Computed values

r²SCAN run on ZrSiS (zirconium silicon sulfide) (P4/nmm, tetragonal) finished: crystallographic density D_x = 4.90 g/cm³, E_coh = 5.79 eV per atom, density of states at the Fermi level = 0.12 per eV per atom [expt.: density 4.96 g/cm³ (tetragonal, calculated from X-ray cell)]
r2SCAN+rVV10 run on Cu2MgSnSe4 (I-42m) finished: crystallographic density D_x = 5.13 g/cm³, E_hull (compound itself excluded from the hull) = 29 meV per atom, E_coh = 3.65 eV per atom [expt.: density 5.197 g/cm³ (tetragonal, polycrystal, calculated from X-ray cell)]
r2SCAN+rVV10 run on YMgAgAs2 (P3m1) finished: crystallographic density D_x = 5.65 g/cm³, E_coh = 4.06 eV per atom
r²SCAN run on Ni2Ag2AsO6 (C2/m, monoclinic) finished: crystallographic density D_x = 6.22 g/cm³, E_hull (compound itself excluded from the hull) = 34 meV per atom, E_coh = 4.14 eV per atom, density of states at the Fermi level = 0.35 per eV per atom
r²SCAN run on WBe4N4 (R3m, rhombohedral) finished: crystallographic density D_x = 6.60 g/cm³, E_hull (compound itself excluded from the hull) = 21 meV per atom, E_coh = 5.75 eV per atom
r²SCAN run on A-type yttrium oxide finished: crystallographic density D_x = 5.54 g/cm³, E_hull (compound itself excluded from the hull) = 55 meV per atom, E_coh = 7.17 eV per atom [expt.: Y2O3 (Ia-3): cohesive energy 7.21 eV per atom (with the zero-point motion left in, extrapolated to 0 K, from enthalpies of formation and atomisation); Y2O3 (cubic, Ia-3): density 5 g/cm³ (theoretical density, X-ray and pycnometer)]
r²SCAN run on Cs2Ga2O7B2 (P321, trigonal) finished: crystallographic density D_x = 4.19 g/cm³, E_hull (compound itself excluded from the hull) = 18 meV per atom, E_coh = 5.34 eV per atom
r²SCAN run on Mo2WRuIn17O36 (P1, triclinic) finished: crystallographic density D_x = 7.14 g/cm³, E_coh = 4.79 eV per atom
r²SCAN run on GaNb4S8 (R3m) finished: crystallographic density D_x = 4.56 g/cm³, E_hull (compound itself excluded from the hull) = 15 meV per atom, E_coh = 5.20 eV per atom
r²SCAN run on CuZrGe (Pnma, orthorhombic) finished: crystallographic density D_x = 7.81 g/cm³, E_hull (compound itself excluded from the hull) = 5 meV per atom, E_coh = 5.13 eV per atom, density of states at the Fermi level = 0.40 per eV per atom
r2SCAN+rVV10 run on La4SiTe3 (Pm-3m, cubic) finished: crystallographic density D_x = 6.09 g/cm³, E_hull (compound itself excluded from the hull) = 53 meV per atom, E_coh = 5.25 eV per atom, density of states at the Fermi level = 0.43 per eV per atom
r2SCAN+U run on IrNiBa2O6 (P3m1, trigonal) finished: crystallographic density D_x = 7.62 g/cm³, E_hull (compound itself excluded from the hull) = 27 meV per atom, density of states at the Fermi level = 0.12 per eV per atom